Calculated properties

r²SCAN run on BeCu2Sc (Fm-3m) finished: volume per atom = 13.3 Å3/atom
r²SCAN+rVV10 run on NaAg3Te2 (P321) finished: volume per atom = 26.6 Å3/atom
r²SCAN+U+rVV10 run on CrCoI4 (P21212) finished: volume per atom = 32.2 Å3/atom
r²SCAN run on In2AuCuHf2 (P-4m2) finished: volume per atom = 20.9 Å3/atom
GGA-PBE run on CsPt2Se3 (R-3m) finished: volume per atom = 30.0 Å3/atom
r²SCAN run on RbNaHfF6 (F-43m) finished: volume per atom = 17.5 Å3/atom
r²SCAN run on Li2NiF4 (P4122) finished: volume per atom = 10.1 Å3/atom
r²SCAN run on TaRhHg2O6 (C2) finished: volume per atom = 14.0 Å3/atom
GGA-PBE run on PtSc2 (I4/mcm) finished: volume per atom = 20.9 Å3/atom [experimental value: PtSc2 (Pnma): volume = 20.24 Å³/atom (diffraction)]
r²SCAN run on IrV8 (R-3), no spin finished: volume per atom = 13.2 Å3/atom
r²SCAN+rVV10 run on CsTlBe2V2O8 (P-3m1) finished: volume per atom = 14.2 Å3/atom
r²SCAN+rVV10 run on Pb(OH)Cl·2H2O (P21), no spin finished: volume per atom = 12.1 Å3/atom